Computed values

europium silver oxide (EuAg2O2) (space group I41/amd, no. 141) by PBE+U → lattice constant a 5.710 Å, lattice constant c 10.60 Å
CoNi2Cu intermetallic (space group C2/m, no. 12) by PBEsol → lattice constant a 8.153 Å, lattice constant b 2.451 Å, lattice constant c 4.303 Å, density 9.395 g/cm³, mean distance to the nearest neighbour 2.448 Å, β of the conventional cell 99.55 °
CrCuIN (space group R3m, no. 160), pressure: 2 GPa by rev-vdW-DF2 (remark: not the ground state) → lattice constant a 3.407 Å, lattice constant c 20.18 Å, density 6.298 g/cm³, mean distance to the nearest neighbour 2.116 Å, shortest distance from Cu to its first shell of neighbours 1.905 Å, longest distance from Cu to its first shell of neighbours 1.905 Å
GaInPSb (space group Pmm2, no. 25), (100)-plane biaxial strain: +1.2% by PBEsol → lattice constant a 4.155 Å, lattice constant b 4.304 Å, lattice constant c 6.103 Å, density 5.131 g/cm³, mean distance to the nearest neighbour 2.532 Å, shortest distance from Sb to its first shell of neighbours 2.640 Å
Ba3Sn2 (space group P43212) by LDA → lattice constant a 6.461 Å, lattice constant c 17.61 Å, density 5.866 g/cm³, mean distance to the nearest neighbour 3.243 Å
InCu3O2 (space group R-3m), at 2.5 GPa by PBEsol → lattice constant a 5.635 Å, lattice constant c 9.684 Å, density 6.314 g/cm³, mean distance to the nearest neighbour 1.923 Å, shortest distance from O to its first shell of neighbours 1.829 Å, longest distance from O to its first shell of neighbours 1.829 Å
lithium copper nitride (Li7Cu2N3) (space group R-3m, no. 166) by PBE → lattice constant a 6.379 Å, lattice constant c 11.17 Å, density 2.755 g/cm³, mean distance to the nearest neighbour 1.989 Å
MoNb3S7Se (space group P3m1, no. 156), (0001)-plane biaxial strain: +1.5% by PBE+D3(BJ) → lattice constant a 3.330 Å, lattice constant c 23.84 Å, density 4.917 g/cm³, mean distance to the nearest neighbour 2.470 Å, shortest distance from Se to its first shell of neighbours 2.552 Å, longest distance from Se to its first shell of neighbours 2.552 Å
titanium silicide (TiSi) (space group Cmmm, no. 65), (010)-plane biaxial strain: +1% by PBEsol → lattice constant a 3.662 Å, lattice constant b 4.061 Å, lattice constant c 3.832 Å, density 4.426 g/cm³, mean distance to the nearest neighbour 2.650 Å, shortest distance from Si to its first shell of neighbours 2.650 Å [measured: unstrained TiSi (FeB type, Pnma): density = 4.34 g/cm³]
S4Se4W3Zr (space group P-6m2, no. 187), (0001)-plane biaxial strain: -2.4% by PBE+D3(BJ) → lattice constant a 3.199 Å, lattice constant c 25.33 Å, density 8.037 g/cm³, mean distance to the nearest neighbour 2.502 Å, shortest distance from W to its first shell of neighbours 2.416 Å, longest distance from W to its first shell of neighbours 2.522 Å
rubidium calcium cadmium chloride (Rb4Ca3CdCl12) (space group Im-3m, no. 229) by LDA → lattice constant a 10.38 Å, density 2.973 g/cm³, mean distance to the nearest neighbour 2.796 Å, shortest distance from Cd to its first shell of neighbours 2.557 Å, longest distance from Cd to its first shell of neighbours 2.557 Å
iron germanide (Fe2Ge) (space group P63/mmc, no. 194) by PBEsol → lattice constant a 4.054 Å, lattice constant c 4.910 Å, density 8.759 g/cm³, mean distance to the nearest neighbour 2.379 Å [measured: a = 4.04 Å (NiAs type)]
Cl2N2NiZn (space group Amm2, no. 38) by rev-vdW-DF2 → lattice constant a 3.415 Å, lattice constant b 3.294 Å, lattice constant c 16.21 Å, density 4.062 g/cm³, mean distance to the nearest neighbour 1.994 Å
TiNb3Ru4 intermetallic (space group Cmmm, no. 65) by PBE → lattice constant a 6.679 Å, lattice constant b 12.14 Å, lattice constant c 3.070 Å, density 9.747 g/cm³, mean distance to the nearest neighbour 2.682 Å, shortest distance from Nb to its first shell of neighbours 2.745 Å
CuAu-ordered GaInSb2 by PBE → lattice constant a 4.540 Å, lattice constant c 6.443 Å, density 5.353 g/cm³, mean distance to the nearest neighbour 2.754 Å, shortest distance from In to its first shell of neighbours 2.847 Å, longest distance from In to its first shell of neighbours 2.847 Å
nitratine (NaNO3) (space group R-3c), at 1.5 GPa by PBE → lattice constant a 5.113 Å, lattice constant c 16.48 Å, density 2.269 g/cm³, mean distance to the nearest neighbour 1.492 Å, shortest distance from N to its first shell of neighbours 1.266 Å, longest distance from N to its first shell of neighbours 1.266 Å [measured: NaNO3 (R-3c) at ambient pressure: a = 5.07, c = 16.822 Å; NaNO3 (trigonal, R-3c) at ambient pressure: density = 2.26 g/cm³ (single crystal)]
S2SeZn3 (space group Cc, no. 9) by LDA → lattice constant a 6.581 Å, lattice constant b 11.40 Å, lattice constant c 6.578 Å, density 4.841 g/cm³, mean distance to the nearest neighbour 2.305 Å, β of the conventional cell 109.4 °
lanthanum yttrium ruthenium antimonide (LaYRu4Sb4) (space group C2/m, no. 12), uniaxial [001] strain of +0.75% by PBE → lattice constant a 11.92 Å, lattice constant b 4.421 Å, lattice constant c 8.934 Å, density 8.514 g/cm³, mean distance to the nearest neighbour 2.748 Å, shortest distance from Ru to its first shell of neighbours 2.566 Å
lithium copper manganese fluoride (Li4Cu2Mn3F18) (space group C2, no. 5) by PBE+U → lattice constant a 15.05 Å, lattice constant b 8.948 Å, lattice constant c 4.697 Å, β of the conventional cell 92.90 °
vanadium tin sulfide (VSn2S6) (space group P-3m1, no. 164), uniaxial [0001] strain of +3% by rev-vdW-DF2 → lattice constant a 3.558 Å, lattice constant c 17.78 Å, density 4.095 g/cm³, mean distance to the nearest neighbour 2.519 Å, shortest distance from Sn to its first shell of neighbours 2.561 Å, longest distance from Sn to its first shell of neighbours 2.562 Å
C4Si3Sn (space group P3m1, no. 156), (0001)-plane biaxial strain: +1.5% by PBE → lattice constant a 3.265 Å, lattice constant c 10.58 Å, density 4.269 g/cm³, mean distance to the nearest neighbour 1.925 Å, shortest distance from Si to its first shell of neighbours 1.864 Å, longest distance from Si to its first shell of neighbours 1.981 Å
Tl2Mn4O9 (space group C2/m) by PBE+U → lattice constant a 19.27 Å, lattice constant b 3.911 Å, lattice constant c 11.78 Å, β of the conventional cell 113.9 °
potassium nickel tin oxide (KNiSnO4) (space group Pnma, no. 62) by PBE+U → lattice constant a 7.578 Å, lattice constant b 6.305 Å, lattice constant c 9.382 Å
quartz (O2Si) (space group P3221, no. 154), uniaxial [1-100] strain of -1.5% by PBEsol → lattice constant a 4.906 Å, lattice constant c 5.458 Å, density 2.609 g/cm³, mean distance to the nearest neighbour 1.620 Å, shortest distance from Si to its first shell of neighbours 1.620 Å, longest distance from Si to its first shell of neighbours 1.625 Å [measured: unstrained O2Si (quartz, P3121): a = 4.913, c = 5.405 Å (298 K); unstrained O2Si (β-quartz (low-temperature, trigonal), P3121): density = 2.65 g/cm³ (298 K)]